Calculated properties

B3LYP predicts that Be₂Cd₂S₃Se [Pmm2] has a calculated E_g (direct) of 3.007 eV. PBEsol gives TiSiC₂ [P3m1] (lattice parameters set to ZrSiC₂ values) a calculated E_g (direct) of 0.991 eV. B3LYP+D3(BJ) predicts that Y6InAlN8 [C2/m] has a calculated E_g (direct) of 2.300 eV. PBE+D3(BJ) gives KRbH₄N₂ [Pm] (ε = +1.5% along [100], all other strain components zero) a calculated E_g (direct) of 2.363 eV. WC predicts that a sheet of MoSe2 (+1% uniaxial strain in its plane, at right angles to a shortest lattice vector) has a calculated E_g (direct) of 1.547 eV. PBEsol gives ordered In₀.₇₅Ga₀.₂₅P [Pmm2] (under biaxial strain of +3% in the (001) plane) a calculated E_g (direct) of 0.476 eV. In experiments on In0.75Ga0.25P (P63mc), the band gap is 1.6 eV (nanostructure, 10 K, photoluminescence assigned to band-to-band emission). PBEsol gives CuNa₂KO₂ [I4mm] a calculated E_g (direct) of 1.875 eV. r²SCAN predicts that PbHfO₄ [P4̄m2] has a calculated E_g (direct) of 1.194 eV. r²SCAN predicts that CSi₉ [Cm] (uniaxial strain ∥ [001]: -1.2%) (remark: doubtful: the gap is so narrow that the bands may be crossed or inverted) has a calculated E_g (direct) of 0.293 eV. GW (G0W0@PBE) predicts that GaAl3P2Sb2 [P-4m2] has a calculated E_g (direct) of 1.376 eV. rSCAN gives Sr2HfZrO6 [Amm2] a calculated E_g (direct) of 4.315 eV. GW (G0W0@PBE) predicts that YCl3 [P63/m] has a calculated E_g (direct) of 6.167 eV. HSE06 predicts that O3-RhNaO₂ has a calculated E_g (direct) of 3.486 eV. In the lab, it shows a band gap of 1.8 eV (298 K, UV-vis diffuse reflectance). HSE06@PBE gives ordered GeS₀.₁₂₅Se₀.₈₇₅ [Pm] (uniaxial strain ∥ [010]: +1.2%) a calculated E_g (direct) of 1.258 eV. HSE06 predicts that GaBP₂ [P4̄m2] (10 GPa) (remark: doubtful: the step to a band edge, which was taken from another method's bands, may not hold here) has a calculated E_g (direct) of 1.231 eV. HSE06@PBE predicts that SnO [Cmc21] has a calculated E_g (direct) of 2.291 eV. In experiments on SnO (P4/nmm), the smallest direct gap is 2.5 eV. HSE06@PBE predicts that aluminium selenide [P3̄m1] (ε = +2.4% along [11̄00], all other strain components zero) has a calculated E_g (direct) of 1.801 eV. Experimentally, unstrained Al2Se3 (defect wurtzite, P63mc) has a band gap of 3.1 eV (300 K). LDA gives Mg2GaAl3O8 [Cm] (+1.2% uniaxial strain along [010]) a calculated E_g (direct) of 3.367 eV. HSE06@PBE gives GaIn₃TeSe₃ [P3m1] a calculated E_g (direct) of 0.839 eV. LDA predicts that ordered Ge₀.₅Si₀.₅O₂ [Cmmm] (uniaxial strain ∥ [010]: +1%) has a calculated E_g (direct) of 2.799 eV. HSE06 predicts that PbRb₂SeSO₆ [R3̄m] has a calculated E_g (direct) of 4.572 eV. vdW-DF-cx gives 2H-tungsten diselenide [P6₃/mmc] (uniaxial strain ∥ [112̄0]: +3%) a calculated E_g (direct) of 1.418 eV. In experiments on unstrained WSe2 (P63/mmc), the smallest direct gap is 1.69 eV (0 K, reflectance of the A exciton). PBE+D3(BJ) gives HgZnSiSe2S2 [P-4] (+3% biaxial strain in the (110) plane, other dimensions held) a calculated E_g (direct) of 1.254 eV. r²SCAN predicts that tantala [Pmmn] (uniaxial strain ∥ [010]: -1.5%) has a calculated E_g (direct) of 3.561 eV. Experiment gives unstrained Ta2O5 (Amm2) a band gap of 4.0 eV (powder, diffuse reflectance).